DFT results

Experimentally, LaOI (P4/nmm) has a volume of 26.12 Å³/atom (diffraction). With r2SCAN+D4, we obtain for LaOI (lanthanum oxyiodide) (R-3m, no. 166) a mean atomic volume of 27 Å3/atom.

Calculations on Ba3Ti2O7 (I4/mmm) with r2SCAN meta-GGA yield a mean atomic volume of 14 Å3/atom.